LiO8 in C2, -0.8% biaxial strain in the (001) plane by HSEsol → calculated E_g 0.00 eV
fcc calcium, under uniaxial strain of +1.5% in the [111] direction by MACE-MPA-0 (machine-learned potential) → strain energy 1.084 meV atom⁻¹, uniaxial normal stress (compression negative) 0.540 GPa
monoclinic Cd₃S₃TeZn in Pm, no. 6, -0.5% isotropic strain within the (010) plane by MACE-MPA-0+D3(BJ) (machine-learned potential) (remark: without LO-TO splitting) → highest phonon wavenumber at q = 0 (without LO–TO splitting) 286 cm⁻¹
orthorhombic AgO₂Pd in Pmmm, no. 47, (001) in-plane biaxial strain of +2%, no out-of-plane cell relaxation by LDA → DOS within ~0.2 eV of E_F 0.448 states/eV per atom, mean carrier speed at the Fermi energy 3.195 10⁵ m/s
AgCuAl2O4 in P-6m2, -1.2% biaxial strain in the (0001) plane by GGA-PBEsol → lowest Γ-point phonon frequency excluding acoustic modes (imaginary reported as negative) 64.26 cm⁻¹, ⟨ε_∞⟩ 5.918, directionally averaged long-wavelength refractive index 2.433, n_e − n_o -0.254
monoclinic HfS₂Se₂W in C2/m, no. 12 by HISS → calculated E_g 0.00 eV
PtCd in P4/nmm by WC → DOS within ~0.2 eV of E_F 0.488 states/eV per atom
tetragonal gallium antimonide in P4₂/mnm, no. 136 by LDA → average volume per atom 29.2 A^3/atom
KSrRhF6 in P312, +1% biaxial strain in the (11-20) plane by OFR2 → calculated E_g 2.19 eV
tetragonal Nb₂RhTa₃ in P4/mmm, no. 123 by SevenNet-l3i5 (machine-learned potential) → bulk modulus B 210 GPa
A15 Mo₃Pt in Pm3̄n, no. 223 by GGA-PBEsol → average volume per atom 15.2 A^3/atom; vs measured: volume = 15.50 Å³/atom (diffraction)
rock salt calcium oxide in Fm3̄m, no. 225 by r²SCAN → static dielectric constant 14.0; vs measured: static permittivity = 11.8 (283 K, dielectric measurement at 2 MHz)
Ga3AlSb2As2 in Amm2 by GGA-PBEsol → longitudinal sound velocity v_l (polycrystalline) 4.514 km/s, v_t (polycrystal) 2.570 km/s, Debye temperature (elastic) 288.4 K
hexagonal In₂IrMg₄Pt in P6̄m2, no. 187 by GGA-PBEsol → calculated E_g 0.00 eV
tetragonal CoIrNiTa in I4̄m2, no. 119, keeping the TaIrPtNi lattice by HSE → DOS within ~0.2 eV of E_F 0.328 states/eV per atom, spin polarization near the Fermi level -54.07 %, largest atomic spin magnetic moment 1.970 μB
cubic niobium dioxide in Pa3̄, no. 205 by HSE → calculated E_g 0.00 eV; vs measured: NbO2 (I41/a): band gap = 0.88 eV